Simulation summary

monoclinic NiCoS4 (P21/c, monoclinic), double counting: fixed, kelvin: 600; PBEsol+DMFT at 600 K with a fixed double counting; proportion of states on the magnetic ions at the poorer edge of the DMFT band gap, defined as 0 if the gap is absent or set by a broad band: 0.0 %
tetragonal Ag2AlBS4 (I-4, tetragonal); r²SCAN; theoretical density: 4.25 g/cm³; decomposition energy ΔEd (compound minus competing phases): 27 meV atom⁻¹; cohesive energy: 4.03 eV per atom
monoclinic NaCrGe2O6 (C2/c, monoclinic); PBE; mean atomic volume: 11.9 Å³/atom; vs measured: volume = 11.41 Å³/atom (295 K, diffraction)
tetragonal GdCr2GeAs (I4mm, tetragonal); r²SCAN; calculated energy band gap: 0.00 eV
monoclinic LaSbOSe2 (P2/c, monoclinic), start: r²SCAN; G0W0@r2SCAN; smallest direct energy gap from single-shot GW with r²SCAN orbitals and eigenvalues: 1.24 eV; lowest direct bandgap relative to the fundamental bandgap (one-shot GW from r2SCAN): 0.00 eV; vs measured: LaSbOSe2 (P4/nmm): band gap = 1.0 eV (powder, diffuse reflectance)
BaSr3FeO5 (Pmmm); r2SCAN+rVV10; formation enthalpy: -2.67 eV per atom
orthorhombic Ca2Ir2Ge (Immm, orthorhombic); r²SCAN; bulk modulus: 106 GPa
monoclinic AgBi3S5 (C2/m, monoclinic); r2SCAN+D4; theoretical density: 6.73 g/cm³; decomposition energy ΔEd (compound minus competing phases): -3 meV atom⁻¹; vs measured: density = 6.8 g/cm³ (pavonite, synthetic)
monoclinic Y2NiCrO6 (P21/c, monoclinic); r2SCAN+U; magnetization M: 0.00 μ_B/atom
rhombohedral BiSbAs2 (R3m, rhombohedral); r²SCAN; magnetization M: 0.00 μ_B/atom
Mo3Re2C4 (R3m); r²SCAN; magnetization M: 0.00 μ_B/atom
tetragonal RbLiMnTe2 (I-4m2, tetragonal); r2SCAN linear response, Monte Carlo; Néel point calculated by the linear-response method: 124 K